Simulation summary

DFT (r2SCAN) predicts that CaLaGa3O7 (space group Cmm2) has a formation enthalpy of -2.66 eV per atom. DFT (r2SCAN) gives Cd1 Li2 Se4 Si1 (space group Pmn2₁, No. 31) a formation enthalpy of -0.97 eV per atom. r2SCANh predicts that Co5 Ni10 O16 (space group R3̄m, No. 166) has a formation enthalpy of -1.43 eV per atom. Experiment gives GdFeO3 (Pnma) a formation enthalpy of -1370 kJ/mol (compiled experimental thermochemistry). DFT (r2SCAN) gives GdFeO3 (space group Pnma) a formation enthalpy of -2.76 eV per atom. DFT (r2SCAN) predicts that LiZn2AlSe4 (space group I-42m) has a formation enthalpy of -1.05 eV per atom. hybrid DFT (HSE06) predicts that In3 Lu1 O9 Y2 (space group P6₃cm, No. 185) has a formation enthalpy of -2.66 eV per atom. DFT (r2SCAN) gives B4 Ge1 Hf3 (space group P6̄m2, No. 187) a formation enthalpy of -0.93 eV per atom. r2SCANh predicts that MgMoN2 (space group P-6m2) has a formation enthalpy of -1.02 eV per atom.